CoLuC2 [Amm2] was studied in rev-vdW-DF2, where its longitudinal wave velocity vl equals 5.82 km/s, its transverse sound velocity equals 3.31 km/s and its θD equals 483 K. As measured, it has a Debye temperature of 444 K (orthorhombic CeNiC2-type, calorimetric, low temperature specific heat).

Within G0W0 from r2SCAN, plus r2SCAN's shift by spin-orbit coupling, Ba3GeS5 [Pnma] (structure from r2SCAN with the rVV10 vdW correction) is found to have a calculated bandgap energy of 3.81 eV. Experiment gives Ba3GeS5 (Pnma) a band gap of 3.0 eV (orthorhombic, single crystal).

Within r2SCAN+rVV10, rock salt CdO (remark: without LO-TO splitting) is found to have a highest phonon wavenumber at q = 0 (without LO–TO splitting) of 275 1/cm. In the lab, it shows a highest zone-centre phonon of 262 cm⁻¹ (rocksalt, infrared measurements).

Within OFR2, rock-salt TiC [Fm-3m] is found to have a shear modulus (isotropic average) of 189 GPa, a polycrystalline Young's modulus E of 458 GPa, an isotropic Poisson ratio ν of 0.211, an elastic constant C11 of 536 GPa, an elastic constant C12 of 128 GPa and an elastic constant C13 of 128 GPa. As measured, it has a shear modulus of 178 GPa (ceramic, 96% dense, pulse-echo ultrasonic), a Young's modulus of 451 GPa (NaCl type, 298 K), a Poisson's ratio of 0.19 (face centered cubic), a C11 of 500 GPa (cubic, single crystal, 298 K) and a C12 of 110 GPa (single crystal).

Zn4Si2O7(OH)2·H2O [Imm2] was studied in BEEF-vdW, where its elastic constant C33 equals 117 GPa, its elastic constant C44 equals 16.7 GPa and its elastic constant C66 equals 23.0 GPa.

Within CAM-B3LYP, orthorhombic PdS2 (single point on the r2SCAN geometry) is found to have a calculated lowest direct bandgap of 4.81 eV.

kyawthuite (BiSbO4) [C2/c] was studied in BLYP, where its unit cell dimension a equals 12.331 angstrom, its lattice parameter b equals 5.025 angstrom, its length of lattice vector c equals 5.776 angstrom and its interaxial angle β equals 101.74 deg. Measurements on it find b = 4.889 Å (powder XRD, on the paper's own axes).

YAl2 [Fd-3m] was studied in optB86b-vdW, where its unit cell dimension a equals 7.840 angstrom. When it is measured, a = 7.863 Å (powder XRD).

Within HSEsol, ZrTe3O8 [Ia-3] is found to have a unit cell dimension a of 11.257 angstrom. In experiments on it, a = 11.308 Å (293 K, diffraction).

pyrite FeS2 [Pa-3] was studied in MS2, where its unit cell dimension a equals 5.429 angstrom. Measurements on FeS2 (Pa-3) find a = 5.42 Å (C2 (pyrite type), diffraction).

Within r2SCAN, orthorhombic Cr3C2 is found to have a formation energy of -0.01 eV atom⁻¹. In the lab, it shows a formation enthalpy of -21.008 kcal/mol (298 K).

GGG (Ga5Gd3O12) was studied in optB88-vdW (remark: in its own antiferromagnetic order), where its total magnetic moment per atom equals 0.00 μB per atom.

Within B3LYP, NaBrO3 [P2_13] is found to have an elastic constant C33 of 49.3 GPa, an elastic constant C44 of 16.2 GPa and an elastic constant C66 of 16.2 GPa. Experimentally, it has a C44 of 15.08 GPa (single crystal).

zinc blende AlP was studied in HSEsol, where its elastic constant C33 equals 139 GPa, its elastic constant C44 equals 65.3 GPa and its elastic constant C66 equals 65.3 GPa.

Eu2O2(SO4) [C2/c] was studied in r2SCAN0, where its formation energy equals -2.63 eV atom⁻¹.

columbite Nb2CaO6 was studied in r2SCAN, where its unit cell dimension a equals 15.001 angstrom, its lattice parameter b equals 5.784 angstrom and its length of lattice vector c equals 5.218 angstrom. In experiments on it, a = 14.94, b = 5.73, c = 5.22 Å (single crystal, single-crystal X-ray photographs, on the paper's own axes).

cubic Rb2TeI6 was studied in RPBE, where its formation energy equals -0.77 eV atom⁻¹.

wurtzite CdSe [P6_3mc] was studied in OFR2, where its formation energy equals -0.67 eV atom⁻¹. In experiments on CdSe (P63mc), the formation enthalpy is -144 kJ/mol, or -0.748 eV per atom (at 298 K, from vapour pressures and emf measurements).

Within PBEsol, GdB6 [Pm-3m] is found to have an elastic constant C33 of 479 GPa, an elastic constant C44 of 50.0 GPa and an elastic constant C66 of 50.0 GPa. Experimentally, it has a C44 of 42 GPa (single crystal, 200 K, ultrasonic).

CaGeO3 perovskite [Pnma] was studied in vdW-DF2, where its shear modulus (isotropic average) equals 88.5 GPa, its polycrystalline Young's modulus E equals 220 GPa, its isotropic Poisson ratio ν equals 0.243, its elastic constant C11 equals 249 GPa, its elastic constant C12 equals 88.2 GPa and its elastic constant C13 equals 81.6 GPa. In experiments on CaGeO3 (Pnma), the shear modulus is 109.5 GPa (ultrasonic interferometry with synchrotron X-rays).

L21 GaFeCo2 was studied in HSE06, where its unit cell dimension a equals 5.786 angstrom. Experiment gives it a = 5.737 Å.

Within rVV10, A15 V3Sn [Pm-3n] is found to have a mean atomic volume of 15.4 Å^3/atom. Experiment gives it a volume of 15.44 Å³/atom (diffraction).

calcite-type CdCO3 was studied in PBE0, where its elastic constant C33 equals 105 GPa, its elastic constant C44 equals 33.7 GPa and its elastic constant C66 equals 45.7 GPa.

Within LDA, FeErO3 orthoferrite (remark: 4f moments left out) is found to have a Fe spin moment of 0.80 μ_B. Experimentally, it has an ordered moment of 4.6 μB (for Fe, 43 K).